Calculated properties

When hexagonal ordered Ta0.75Nb0.25N (space group P-6m2, No. 187) is calculated with DFT (r2SCAN), the formation energy is -1.34 eV/atom.

We ran DFT (r2SCAN) on monoclinic AlGaPBi (space group Cc, No. 9) and found that its lattice constant a is 8.360 Å, its lattice constant b is 8.359 Å, its lattice constant c is 7.172 Å, its density is 5.487 g/cm³, its mean distance to the nearest neighbour is 2.474 Å and its β of the conventional cell is 125.6 °.

When tetragonal CsNa2TaS4 (space group I-42m, No. 121) is calculated with DFT (r2SCAN), the mean electron effective mass is 1.08 m_e.

We ran DD-r²SCANH on orthorhombic Rb2CdI3Cl (space group Immm, No. 71) and found that its computed band gap is 4.12 eV.

We ran DFT (PBEsol) on PrSeF (space group P4/nmm) and found that its lowest optical phonon at the zone centre (negative if imaginary) is 79.13 cm⁻¹.

We ran SCAN+rVV10 on monoclinic Cd2SnO4 (space group C2/m, No. 12) (remark: doubtful: it includes the strain energy of another functional's geometry) and found that its energy relative to the Pbam structure is 92.48 meV/atom.

We ran optB88-vdW on Si2CSn (space group Fmm2) (+3.6% biaxial strain in the (001) plane) (remark: doubtful: the gap is so narrow that the bands may be crossed or inverted) and found that its computed smallest direct gap is 0.085 eV.

When CrB-type YSi (space group Cmcm) (-0.8% uniaxial strain along [100]) is calculated with PET-OMat-S (machine-learned potential), the volume is 21.6 Å³/atom.

We ran HISS on cubic ZnS (+2% [001] uniaxial strain, lateral dimensions fixed) and found that its computed smallest direct gap is 3.794 eV. Experiment gives unstrained ZnS (zincblende, F-43m) a band gap of 3.85 eV (19 K, measured value quoted from literature).

When rhombohedral ordered In0.5Al0.5Y2Zn (space group R-3m, No. 166) is calculated with DFT (r2SCAN), the formation energy is -0.48 eV/atom.

We ran rVV10 on monoclinic GeTe2 (space group P2_1/c, No. 14) (under an applied pressure of 3 GPa) and found that its volume is 29.9 Å³/atom.

When tetragonal ordered CuIn0.5Ga0.5S2 (space group I-4, No. 82) (+1.5% [110] uniaxial strain, lateral dimensions fixed) is calculated with DFT (PBEsol), the computed band gap is 0.34 eV.

When orthorhombic RuCoAl (space group Cmcm, No. 63) (biaxial ε∥ = -0.8%, (001) plane) is calculated with optB88-vdW, the net magnetic moment is 0.63 μB/atom.

When tetragonal PtCu2Al (space group P4/mmm, No. 123) (constrained to the NiCu2Al lattice) is calculated with DFT-LDA, the density of states within about 0.2 eV of the Fermi level is 0.364 states/eV per atom and the mean Fermi velocity is 6.571 10⁵ m/s.

We ran MS-PBEl on cubic Fe3PdO (space group Pm-3m, No. 221) (constrained to the Fe3PdN lattice) and found that its net magnetic moment is 1.63 μB/atom.

We ran PBEsol on HSE06 bands + spin-orbit coupling on monoclinic AlB3N4 (space group Cm, No. 8) (under uniaxial strain of +0.8% in the [100] direction) and found that its electron mobility at 300 K (along the stress) is 63.49 cm²/(V s).

When TaNbPt2Pd8 (space group C2/m) (+4.5% uniaxial strain along [100], other dimensions held) is calculated with mBEEF, the density of states within about 0.4 eV of the Fermi level is 0.634 states/eV per atom.

When cubic Li3PSe4 (space group P-43m, No. 215) (constrained to the Li3PS4 lattice) is calculated with hybrid DFT (HSE06), the mean distance to the nearest neighbour is 2.313 Å and the mean distance from the Se site to its first shell of neighbours is 2.204 Å.

We ran hybrid DFT (HSE06) on tetragonal IrO2 (space group P4_2/mnm, No. 136) (under uniaxial strain of -1% in the [100] direction) and found that its density of states within about 0.2 eV of the Fermi level is 0.374 states/eV per atom, its energy relative to the unstrained cell is 0.404 meV/atom and its uniaxial stress, positive in tension is -1.227 GPa.

We ran DFT (PBEsol) on hexagonal InFeO3 (space group P6_3/mmc, No. 194) (remark: not the ground state; doubtful; without LO-TO splitting) and found that its highest zone-center phonon frequency is 669 cm-1.

We ran hybrid DFT (HSE06) on tetragonal KLiZnS2 (space group I-4m2, No. 119) and found that its computed band gap is 3.70 eV.

We ran r²SCAN+rVV10 on Ta3NbRe2 (space group P4/mmm) and found that its density of states within about 0.2 eV of the Fermi level is 0.398 states/eV per atom.

When trigonal ordered In0.5Al0.5P (space group P3m1, No. 156) is calculated with GW (G0W0@r²SCAN), the computed smallest direct gap is 2.543 eV. Experimentally, In0.5Al0.5P (alloy, F-43m) has a smallest direct gap of 2.61 eV (film, 6e+17 carriers per cm³, p-type cladding layer in laser structure, photoreflectance).

When monoclinic ordered Sr0.5Ca0.5C2N2S2 (space group C2, No. 5) is calculated with hybrid DFT (HSE06), the formation energy is -0.46 eV/atom.